AgAsSe$_2$ [R$\bar{3}$m, No. 166], at 1.5 GPa | SevenNet-l3i5 (machine-learned potential) | volume per atom 21.5 Å^3/atom [measured: AgAsSe2 (R-3m) at ambient pressure: volume = 22.54 Å³/atom (diffraction)]
sodium niobium oxide (Na$_3$NbO$_8$) [I$\bar{4}$2m, No. 121], +2% biaxial strain in the (001) plane | DFT-PBE (remark: doubtful) | hole conductivity effective mass (directional harmonic mean) 5.930 m_e
NiCuAl2 [P4/mmm] | DFT (LDA) | D(E) averaged from about 0.2 eV below to about 0.2 eV above E$_F$ 0.225 states/eV per atom | mean Fermi speed 9.479 10⁵ m/s
TaNb$_3$C$_2$N$_2$ [I4/mmm, No. 139], -1.5% biaxial strain in the (001) plane, other dimensions held | SCAN | D(E) averaged from about 0.2 eV below to about 0.2 eV above E$_F$ 0.384 states/eV per atom